With LDA, we obtain for SrBi2O6 (11-20) (P-31m, trigonal) (5.6-Å-thick slab) an ionization energy of 7.16 eV.
Calculations on Cd2PI (11-20) (R3m, rhombohedral) (6.5-Å-thick slab) with PBEsol yield an ionization energy of 5.44 eV.
Calculations on the (010) surface of SrCaSi (Pnma) (7.3 Å film) with PBE yield an ionization energy of 2.95 eV.
Calculations on HgGeSe2 (100) (Pmn2_1, orthorhombic) (9.8-Å-thick slab) with PBEsol yield an ionization energy of 5.25 eV.
Calculations on La2YLuO6 (11-20) (P3m1, trigonal) (7.5-Å-thick slab) with PBEsol yield an ionization energy of 4.20 eV.
Calculations on a freestanding sheet of InGaS2 (R3m, rhombohedral) (2-layer) with r²SCAN+D3(BJ) (remark: doubtful) yield an ionization energy of 6.62 eV.
Calculations on a thin (11-20)-oriented layer of ScAlN2 (~8 Å thick ({110} of the parent cubic lattice), outermost Al replaced by In) with PBE yield an ionization energy of 3.62 eV.
Calculations on a freestanding sheet of WSTe (R3m, rhombohedral) (layer number N = 1) with optB88-vdW (remark: doubtful) yield an ionization energy of 4.29 eV.
Calculations on CuPt-ordered InGaSb2 (11-20) (4.5-Å-thick slab) with vdW-DF-cx yield an ionization energy of 4.74 eV.
With TPSS, we obtain for the (010) surface of Pb2SnS3 (P21/m) (4.2 Å film) an ionization energy of 4.79 eV.
As measured, the (110) surface of InSb (F-43m) has an ionisation energy of 4.77 eV (single crystal, (110) face, 300 K, p-type, 5e14 cm-3, photoelectric emission). Calculations on zinc-blende indium antimonide (110) (11.5-Å-thick slab) with HSE06 yield an ionization energy of 4.90 eV.
With PW91, we obtain for SnGe2SeTe2 (010) (Cm, monoclinic) (4.2-Å-thick slab) an ionization energy of 4.65 eV.
With PBE, we obtain for a freestanding sheet of In2TeS an ionization energy of 5.27 eV.
With optB88-vdW, we obtain for a freestanding sheet of Zn2NCl (R3m, rhombohedral) (layer number N = 1) (remark: doubtful) an ionization energy of 4.37 eV.
With r²SCAN+rVV10, we obtain for a sheet of SnBiSbTe4 (R3m) (2 layers) (remark: doubtful) an ionization energy of 4.97 eV.
When SiO2 (amorphous) is measured, the ionisation energy is 9.4 eV. With HSE06@PBE, we obtain for the (0001) surface of alpha-quartz SiO2 (P3221) (12.7 Å film) an ionization energy of 9.75 eV.
Calculations on Al3NPAs (11-20) (P3m1, trigonal) (7.3-Å-thick slab) with r2SCAN yield an ionization energy of 5.51 eV.
With PBEsol+D3, we obtain for a freestanding sheet of InGaSe2 (R3m, rhombohedral) (4-layer) (remark: doubtful) an ionization energy of 4.74 eV.
With HSE06, we obtain for the (010) surface of Al4PAsSb2 (Cm) (8.3 Å film) an ionization energy of 5.54 eV.
Calculations on Cd2ZnS2Se (100) (I-4m2, tetragonal) (4.1-Å-thick slab) with r2SCAN yield an ionization energy of 5.90 eV.
Experiment gives SnO (P4/nmm) an ionisation energy of 4.65 eV (film, p-type, measured in air, photoelectron spectroscopy in air). Calculations on a sheet of alpha-SnO (P4/nmm) (3 layers) with rVV10 yield an ionization energy of 4.48 eV.
Calculations on the (010) surface of TaNbO5 (P21/m) (5.7 Å film) with PBE yield an ionization energy of 6.18 eV.
With HSE06@PBE, we obtain for I incorporated on the Br sublattice (I_Br) in a sheet of Ge2PBr (1-in-8 replacement) (remark: doubtful) an ionization energy of 5.44 eV.
In experiments on TiO2 (P42/mnm), the ionisation energy is 7.36 eV (single crystal, (001) face, photoelectron spectroscopy). Calculations on titanium dioxide-B (001) (6.3-Å-thick slab) with PBE yield an ionization energy of 6.88 eV.